DFT results

## cubic MoMnCoGa [F-43m, No. 216]
r2SCAN results
remark: doubtful
volume: 13.2 Å^3/atom

## tetragonal In$_2$BrCl [P4/mmm, No. 123], superlattice with 1/1 periodicity
HSE06 results
enthalpy of formation: -0.77 eV atom⁻¹

## tetragonal FeCo$_4$ZnGa$_2$ [P4/mmm, No. 123]
PBEsol results
volume: 11.2 Å^3/atom

## cubic potassium tantalate
HSE06+BSE results
R at 589 nm: 17.40 %
589 nm refractive index: 2.432
expt.: refractive index = 2.2256 (single crystal, at 633 nm, refractive index at 1539 nm)

## orthorhombic SnPbO$_2$ [Pmn2$_1$, No. 31], superlattice with 2/2 periodicity
HSE06 results
computed energy band gap: 2.20 eV

## monoclinic SnBiSe$_3$ [P2$_1$/m, No. 11]
r²SCAN+rVV10 results
average distance from Se to its 6 nearest neighbors: 3.147 angstrom

## AgAuIn2 [Pmc21], 1 + 1 superlattice
r2SCAN results
average distance from Ag to its 8 nearest neighbors: 2.904 angstrom

## tetragonal TiCo$_2$Pt [P4/mmm, No. 123]
HSE06 results
remark: doubtful
electronic density of states near the Fermi level (within about 0.4 eV): 0.274 states/eV per atom
spin polarization P close to the Fermi level: -60.70 %
largest on-site spin moment: 1.638 μB

## In2H2SeS [P1], 1 + 1 superlattice
PET-OMAD-S+D3(BJ) (machine-learned potential) results
remark: doubtful: it relaxed to a cell whose proportions differ from the given one's by over 8%
shear modulus (VRH average): 9.34 GPa
E$_{VRH}$: 24.06 GPa
highest Γ-point phonon frequency of the simulation cell: 3900 cm-1
polycrystalline Poisson's ratio ν (Hill average): 0.288

## orthorhombic Pd$_3$CuAgSb [Pmmm, No. 47], superlattice with 1/1 periodicity
PET-MAD-S 1.6 (machine-learned potential) results
bulk modulus B: 124 GPa

## rhombohedral RbCN [R3m, No. 160]
DD-PBE0 results
median energy of optical transitions: 15.02 eV

## TaMoCu3Ni3 [P3m1], 2 + 2 superlattice
r2SCAN results
enthalpy of formation: 0.10 eV atom⁻¹

## orthorhombic TiSeS [Imma, No. 74], superlattice with 1/1 periodicity
TPSS results
electronic density of states near the Fermi level (within about 0.4 eV): 0.253 states/eV per atom

## Mn2B [I4/mcm]
PBEsol+SOC results
electronic density of states near the Fermi level (within about 0.4 eV): 0.976 states/eV per atom

## tetragonal Zn$_2$TeSe [I-42d, No. 122]
PET-OMat-S (machine-learned potential) results
C44: 32.84 GPa
highest Γ-point phonon frequency of the simulation cell: 195.4 cm-1
polycrystalline Poisson's ratio ν (Hill average): 0.289
longitudinal sound speed in the polycrystalline material: 3.874 km s⁻¹
v$_t$ (polycrystal): 2.112 km s⁻¹
θ$_D$ from elastic constants: 235.3 K

## orthorhombic SrMg$_2$Cu [Cmcm, No. 63]
r2SCAN results
density ρ: 3.284 g cm⁻³
mean nearest-neighbour distance: 2.873 angstrom
a-axis length: 4.321 angstrom
unit-cell edge length b: 11.31 angstrom
c-axis length: 8.272 angstrom
average distance from Cu to its 9 nearest neighbors: 2.942 angstrom

## tetragonal Hf$_4$ZnSn [P4/nmm, No. 129], superlattice with 2/2 periodicity
MACE-MPA-0 (machine-learned potential) results
bulk modulus B: 88 GPa

## TaZn2Tl [P4/mmm]
PBEsol results
volume: 16.7 Å^3/atom

## orthorhombic IrRhSi$_2$ [Pmn2$_1$, No. 31], superlattice with 2/2 periodicity
PET-OMat-S (machine-learned potential) results
shear modulus (VRH average): 93.92 GPa
E$_{VRH}$: 243.8 GPa
polycrystalline Poisson's ratio ν (Hill average): 0.298
longitudinal sound speed in the polycrystalline material: 5.644 km s⁻¹
v$_t$ (polycrystal): 3.028 km s⁻¹
θ$_D$ from elastic constants: 415.4 K

## tetragonal AuZn$_3$ [I4/mmm, No. 139]
PET-OMat-S (machine-learned potential) results
volume: 15.5 Å^3/atom
expt.: AuZn3 (Pm-3n): volume = 15.43 Å³/atom (diffraction)

## orthorhombic Cu$_2$AgIn [Pmmn, No. 59]
PBEsol results
electronic density of states near the Fermi level (within about 0.4 eV): 0.283 states/eV per atom

## tetragonal Cs$_3$CuAgI [P4/mmm, No. 123], superlattice with 1/1 periodicity
MS0 results
remark: doubtful: it includes the strain energy of another functional's geometry
enthalpy of formation: -0.37 eV atom⁻¹

## monoclinic Ba$_6$S$_5$ [C2/m, No. 12]
r2SCAN results
enthalpy of formation: -2.17 eV atom⁻¹

## tetragonal Ta$_2$Ti$_2$WRu$_3$ [P4/mmm, No. 123], superlattice with 4/4 periodicity
HISS+SOC results
electronic density of states near the Fermi level (within about 0.4 eV): 0.345 states/eV per atom